DFT (LDA) run on Ti3Mo in Imma (remark: doubtful: it includes the strain energy of another functional's geometry) finished: heat of formation = 0.00 eV per atom
DFT (LDA) run on CAsF5N2OTe2 in P21/c (remark: doubtful: it includes the strain energy of another functional's geometry) finished: heat of formation = -1.14 eV per atom
HSEsol run on sodium lanthanum titanate in #123 finished: calculated direct gap E_g,dir = 3.639 eV
DFT-PBEsol run on SrV10O15 in #64, [010] axis strained uniaxially by +3% (remark: without LO-TO splitting) finished: maximum zone-center phonon frequency (no LO-TO splitting) = 709 cm-1
DFT-r2SCAN run on Pb4GeS4Se in #160 finished: density ρ = 7.100 g cm⁻³, ⟨d_NN⟩ = 2.868 Å, cell parameter a = 4.164 Å, lattice parameter c = 51.81 Å, mean Pb-site bond distance (CN = 6) = 2.996 Å
TPSS run on LaCdPS in #166 finished: calculated bandgap energy = 0.73 eV
WC run on Ru4PdGa5 in #123 finished: calculated bandgap energy = 0.00 eV
DFT-PBEsol run on TiPt2CoGe2 in P-6m2 finished: cell parameter a = 4.309 Å, lattice parameter c = 5.302 Å, density ρ = 12.51 g cm⁻³, ⟨d_NN⟩ = 2.540 Å, shortest Co–neighbor distance in the first coordination shell = 2.488 Å, maximum distance from Co to its first-shell neighbors = 2.817 Å
DFT-HSE06 run on InAl4N2P3 in #160, (0001) biaxial strain, ε = +1% finished: calculated bandgap energy = 0.68 eV
DFT-r2SCAN run on K3BiAs6Se12 in P-3, -1% uniaxial strain along [1-100] finished: cell parameter a = 9.774 Å, lattice parameter c = 7.909 Å, density ρ = 4.348 g cm⁻³, ⟨d_NN⟩ = 2.555 Å, shortest K–neighbor distance in the first coordination shell = 3.302 Å, maximum distance from K to its first-shell neighbors = 4.183 Å; vs measured: unstrained K3BiAs6Se12 (P-3): a = 9.748, c = 7.652 Å (single crystal)
TM run on RhCu5 in #123 finished: density of states N(E) averaged over approximately E_F ± 0.2 eV = 0.680 states/eV per atom
DFT-PBEsol run on Fe2Rh8Zn2SnPb3 in #139, [001] axis strained uniaxially by -0.8% finished: density of states N(E) averaged over approximately E_F ± 0.4 eV = 0.714 states/eV per atom, spin polarisation in the vicinity of the Fermi level = -56.32 %, maximum local spin moment = 3.172 Bohr magnetons, ΔE vs. the undeformed cell = 0.392 meV/atom, axial stress under uniaxial loading (tensile positive) = -0.788 GPa
OFR2 run on wurtzite InP in P63mc, +0.75% shear strain between [0001] and [1-100] finished: electron effective mass = 0.07 m_0; vs measured: InP (P63mc): electron mass 0.078 m_e (nanostructure, along c, magneto-photoluminescence up to 29 T)
DFT-r2SCAN run on TiCu2Al in #123, P4/mmm ordering, 33% unlike pairs finished: average volume per atom = 13.6 Å3/atom; vs measured: TiCu2Al (Fm-3m): volume 13.66 Å³/atom (diffraction)
DFT-PBEsol run on RbBeAs in #194 finished: C13 = 8.16 GPa, C33 = 72.09 GPa, C44 = 18.82 GPa, Poisson's ratio from the Hill-averaged bulk and shear moduli = 0.201, speed of sound (longitudinal, polycrystalline) = 4.551 km/s, shear sound speed (polycrystalline) = 2.783 km/s
DFT-r2SCAN run on Be2Ge2P3Bi in C2 finished: electron effective mass = 0.30 m_0
HISS run on In2BiS in P4/mmm finished: density of states N(E) averaged over approximately E_F ± 0.2 eV = 0.271 states/eV per atom, average Fermi velocity = 11.47 10⁵ m/s
DFT-HSE06 run on YLuAu6 in #25, [001] axis strained uniaxially by +1.5% finished: calculated bandgap energy = 0.00 eV
DFT-r2SCAN run on Ta4V5 in #164 (remark: without LO-TO splitting) finished: maximum zone-center phonon frequency (no LO-TO splitting) = 229 cm-1
PET-OMAD-S (machine-learned potential) run on ordered Ge0.5Sn0.5Se0.75Te0.25 in #99 finished: average volume per atom = 25.3 Å3/atom
DFT-HSE06 run on MoSe2 in C2/m, at 2 GPa finished: calculated bandgap energy = 0.00 eV; vs measured: MoSe2 (2H, P63/mmc) at ambient pressure: band gap 1.08 eV (300 K, photocurrent spectroscopy)
DFT-PBEsol run on cubic Mn2FeGa (remark: doubtful) finished: density of states N(E) averaged over approximately E_F ± 0.2 eV = 0.968 states/eV per atom, average Fermi velocity = 1.331 10⁵ m/s, spin polarisation in the vicinity of the Fermi level = 88.74 %, maximum local spin moment = 2.554 Bohr magnetons
rVV10 run on Ge2H4O2SSe in #7 finished: electron effective mass = 0.75 m_0
LAK run on Ta3ReS8 in #187, (0001)-plane biaxial strain: +4.5%, cell clamped out of plane finished: density of states N(E) averaged over approximately E_F ± 0.4 eV = 0.584 states/eV per atom